First-principles data

NbWMoS6 in Cm was studied in HSE06+D3(BJ), where its mean atomic volume equals 17.0 Å³ per atom.
Within DFT-HSE06, LiCd2GaTe4 in I-42m is found to have a mean atomic volume of 32.7 Å³ per atom.
Measurements on unstrained MoPt2 (Immm) find a volume of 14.77 Å³/atom (diffraction). MoPt2 in Immm, no. 71 (-2% axial strain in the [010] direction) was studied in MEAM (force field), where its mean atomic volume equals 14.8 Å³ per atom.
Within DFT-PBEsol, MgLaSn in P63/mmc, no. 194 is found to have a mean atomic volume of 26.7 Å³ per atom.
Experimentally, IrGa (Pm-3m) has a volume of 13.55 Å³/atom (diffraction). IrGa in P63/mmc, no. 194 was studied in DFT-HSE06, where its mean atomic volume equals 15.6 Å³ per atom.
La2PtPdP2 in P-6m2, no. 187 was studied in DFT-r2SCAN, where its mean atomic volume equals 21.2 Å³ per atom.
Experiment gives unstrained RbMgCl3 (P63/mmc) a volume of 25.54 Å³/atom (diffraction). Within DFT-HSE06, cubic RbMgCl3 (+1% biaxial strain parallel to (110)) is found to have a mean atomic volume of 25.7 Å³ per atom.
Li2Ba2ZrSe4S in Cm was studied in PET-OMat-S (machine-learned potential), where its mean atomic volume equals 26.5 Å³ per atom.